Formula, Symmetry, Theory, Result, expt.
Y2GeBr2, P-3m1, r²SCAN+rVV10, average Bader volume of Y 16.0 Å³; average Bader volume of Ge 34.5 Å³; average Bader volume of Br 38.3 Å³, -
Ca3Mg2In, Cmmm, DFT-r2SCAN, bare plasma frequency ωpl 4.94 eV; rms electron group velocity at EF 6.79 ×10⁵ m/s; bulk resistivity × electron mean free path 14.5 ×10⁻¹⁶ Ω m²; min. plasma freq. 4.73 eV; largest intraband plasma frequency 5.31 eV; resistivity–mean free path product along the best axis 12.6 ×10⁻¹⁶ Ω m², -
IrSn4, I41/acd, DFT-r2SCAN, calculated SOC-corrected band gap 0.00 eV, "band gap 0 eV (a metal, no gap)"
Hf2TiIn, P4/mmm, DFT-r2SCAN, "Hf 5d orbital occupancy per atom 3.1; hafnium 5d band centre (filled states only, Fermi level at zero) -1.72 eV; Ti 3d orbital occupancy per atom 2.8; titanium 3d band centre (filled states only, Fermi level at zero) -1.24 eV; In 5s orbital occupancy per atom 1.1; indium 5s band centre (filled states only, Fermi level at zero) -6.33 eV", -
La4Ni4Bi3Sb5, P-4m2, r²SCAN+rVV10, real permittivity ε′ at 633 nm 2.3; Im(ε) at 633 nm 12, -
CoMn4O8, R-3m, r²SCAN+U, modulus of elasticity in shear 59.1 GPa; Young's modulus of elasticity 150 GPa; Poisson ratio 0.27; calculated density 4.47 g/cm3; bulk modulus under hydrostatic loading 101 GPa; universal anisotropy factor AU 1.9, -
C15H12Cl2N2O3, Cc, r²SCAN+rVV10, electron effective mass along the b axis 1.0 mₑ; electron effective mass at 2° from the normal to the bc plane 2.6 mₑ; electron effective mass at 2° from the c axis 49 mₑ, -
CsRbCoBr4, P21/m, r²SCAN+U+rVV10, electron effective mass at 9° from the c axis 31 mₑ, -
Ti5Fe4Co, P4/mmm, DFT-r2SCAN, Co magnetic moment 1.33 Bohr magnetons, -
double perovskite La2MgPtO6, -, DFT-r2SCAN, "b-axis hole mass mh,b 2.1 mₑ; mh* (3° from a*) 2.6 mₑ; effective hole mass along a direction tilted 3° from the c axis 2.9 mₑ", -
Sc3Zr2Si3, P63/mcm, DFT-r2SCAN, imaginary part of the interband dielectric function at 0.5 eV 29; imaginary part of the interband dielectric function at 0.75 eV 17; imaginary part of the interband dielectric function at 1 eV 16; imaginary part of the interband dielectric function at 1.25 eV 23; imaginary part of the interband dielectric function at 1.5 eV 25; imaginary part of the interband dielectric function at 2 eV 18, -
HgZn2PuO6, P1, DFT-r2SCAN, Pu–O nearest-neighbor distance 1.85 angstrom; Zn–O nearest-neighbor distance 1.93 angstrom; Hg–O nearest-neighbor distance 2.01 angstrom, -